First-principles data

| Compound | Symmetry | Case | Method | Remark | Result | experiment |
|---|---|---|---|---|---|---|
| Li2NaSb | Fm-3m, no. 225 | - | LDA | - | calculated E_g 0.65 eV | - |
| Zn3CdS4 | Cm, no. 8 | in the unit cell of CdZn3Se4 | PBEsol | - | calculated E_g 1.20 eV | Cd0.25Zn0.75S (alloy, P63mc): band gap = 3.2 eV (film, optical absorption) |
| NaPCO | R3m, no. 160 | - | SevenNet-0 (machine-learned potential) | doubtful: the cell is unstable against strain in DFT | C11 12.04 GPa; C12 19.57 GPa; C13 5.91 GPa; C33 17.28 GPa; C44 0.72 GPa | - |
| Sr4Se3S | Pm-3m, no. 221 | - | PBEsol | - | average volume per atom 29.1 Å³/atom | - |